tetragonal GaBaLiP<sub>2</sub> (space group I-4m2) (uniaxial [001] strain of +1%) was studied in WC, where its calculated bandgap equals 0.4 eV. Within vdW-DF-C09, rhombohedral BAlP<sub>2</sub> (space group R3m) (remark: doubtful: it includes the strain energy of another functional's geometry) is found to have an enthalpy of formation of -0.2 eV/atom. Within r²SCAN, thenardite (Na<sub>2</sub>SO<sub>4</sub>) (space group Fddd) ((001) biaxial strain, ε = +1.5%) is found to have a CBM effective mass of 0.53 mₑ. trigonal ZnMg<sub>2</sub>O<sub>3</sub> (space group P-3m1) (+1% (11-20) biaxial strain, out-of-plane dimension fixed) was studied in optB88-vdW, where its hole effective mass m<sub>h</sub>* harmonically averaged over directions equals 1.136 mₑ, its energy relative to the unstrained structure equals 2.525 meV atom⁻¹ and its mean biaxial stress (tension positive) equals 4.065 GPa. Within PBE+D3(BJ), orthorhombic BiAuBr<sub>4</sub> (space group Cmmm) (remark: without LO-TO splitting) is found to have a highest-frequency Γ mode without LO–TO splitting of 173 1/cm. Rb2CdSe2O6 (space group R-3m) was studied in HSE06@PBE, where its calculated minimum direct energy gap equals 5.692 eV. In experiments on it, the band gap is 4.75 eV (powder, UV-vis diffuse reflectance). Within rev-vdW-DF2, Ni2OSBr2 (space group Pmm2) (at 3 GPa) is found to have a magnetization M of 0.1 μ_B/atom. Within HSE03, hexagonal GeSb<sub>4</sub>Te<sub>7</sub> (remark: doubtful: the step to a band edge, which was taken from another method's bands, may not hold here) is found to have a calculated minimum direct energy gap of 0.297 eV. Within PBE, tetragonal NbZrN<sub>2</sub> (space group P4/mmm) ((110) biaxial strain, ε = -1.2%) is found to have a lowest zone-center optical phonon frequency (negative if imaginary) of 144.8 1/cm. zinc-blende GaP (space group F-43m) was studied in LDA, where its Poisson's ratio ν<sub>H</sub> in the Hill approximation equals 0.241, its Vickers hardness predicted by an empirical model equals 8.516 GPa, its speed of sound (longitudinal, polycrystalline) equals 6.240 km s⁻¹, its S-wave velocity of the polycrystalline material equals 3.647 km s⁻¹ and its Debye temperature Θ<sub>D</sub> from the average sound velocity equals 445.7 K. Measurements on it find a Poisson's ratio of 0.244 (isotropic average of measured elastic constants), a Knoop hardness of 9.45 GPa (25 g load, varies by ±1550 MPa with indenter orientation), a longitudinal speed of sound of 6.33 km/s, a transverse speed of sound of 3.75 km/s and a Debye temperature of 446 K (300 K). Within LDA, cubic NbTaK<sub>2</sub>O<sub>6</sub> (space group Fm-3m) (P = 2.5 GPa) (remark: without LO-TO splitting) is found to have a highest-frequency Γ mode without LO–TO splitting of 946 1/cm. Within rev-vdW-DF2, trigonal H<sub>2</sub>PtO<sub>2</sub> (space group P-3m1) (lattice parameters set to H<sub>2</sub>NiO<sub>2</sub> values) is found to have a density of states N(E) averaged over approximately E<sub>F</sub> ± 0.2 eV of 0.818 states/eV per atom. hexagonal GaInLa (space group P-6m2) ((10-10) biaxial strain, ε = +1.5%) was studied in PBE+D3(BJ), where its density of states N(E) averaged over approximately E<sub>F</sub> ± 0.2 eV equals 0.510 states/eV per atom and its average Fermi velocity equals 5.457 10⁵ m/s. orthorhombic AlGa<sub>2</sub>B<sub>2</sub>N<sub>5</sub> (space group Imm2) was studied in rVV10, where its atomic volume equals 9 Å³/atom. Within SevenNet-0 (machine-learned potential), RuRhPtNi (space group Pmmm) is found to have a lowest zone-center optical phonon frequency (negative if imaginary) of 31.45 1/cm. trigonal ZnCdMgO<sub>3</sub> (space group P-3m1) ((11-20) biaxial strain, ε = -1%) was studied in PBEsol, where its calculated bandgap equals 1.0 eV.